L12 TaRh3 by DFT-PBEsol => volume 14.2 Å3/atom; vs measured: volume 14.38 Å³/atom (diffraction)
rock-salt CaSe [Fm-3m], -3% biaxial strain in the (001) plane by DFT-PBEsol => volume 24.0 Å3/atom
zinc(II) selenide (ZnSe), +3% (110) biaxial strain by DFT-PBEsol => volume 23.2 Å3/atom; vs measured: unstrained ZnSe (F-43m): volume 22.76 Å³/atom (diffraction)
Li3Ga2 [R-3m, No. 166] by PET-OMAD-S (machine-learned potential) => volume 14.7 Å3/atom; vs measured: volume 15.30 Å³/atom (diffraction)
niobium metal (Nb), at 4 GPa by EAM (force field) => volume 17.7 Å3/atom; vs measured: Nb (Im-3m) at ambient pressure: volume 18.56 Å³/atom (diffraction)
AlB2-type HfB2 [P6/mmm], at 5 GPa by DFT-PBEsol => volume 9.6 Å3/atom; vs measured: HfB2 (P6/mmm) at ambient pressure: volume 9.90 Å³/atom (diffraction)
In2SbP [P-4m2] by DFT-PBE => volume 30.9 Å3/atom
CsAu [Pm-3m] by DFT-PBEsol => volume 35.8 Å3/atom; vs measured: volume 38.71 Å³/atom (diffraction)
rocksalt strontium sulphide, at 4 GPa by DFT (LDA) => volume 24.5 Å3/atom; vs measured: SrS (Fm-3m) at ambient pressure: volume 27.14 Å³/atom (diffraction)
zincblende zinc sulphide, +2.4% (001) biaxial strain by Stillinger-Weber (force field) => volume 20.1 Å3/atom; vs measured: unstrained ZnS (F-43m): volume 19.09 Å³/atom (diffraction)
RhZn [Pm-3m] by AM05 => volume 13.1 Å3/atom
WC-type NbN [P-6m2] by DFT-PBE => volume 11.1 Å3/atom; vs measured: volume 10.44 Å³/atom (diffraction)
hexagonal cadmium telluride [P6_3mc, No. 186] by PBE+D3 => volume 35.0 Å3/atom; vs measured: CdTe (F-43m): volume 34.01 Å³/atom (diffraction)
SrAg2Si2 [I4/mmm, No. 139] by DFT (LDA) => volume 19.0 Å3/atom; vs measured: volume 20.11 Å³/atom (diffraction)
alpha-tantalum hemicarbide [P-3m1, No. 164], +3% strain applied along the [0001] axis by MACE-MPA-0 (machine-learned potential) => volume 14.0 Å3/atom; vs measured: unstrained Ta2C (P-3m1): volume 13.77 Å³/atom (293 K, diffraction)
BaBi3 [Pm-3m, No. 221] by DFT (LDA) => volume 31.6 Å3/atom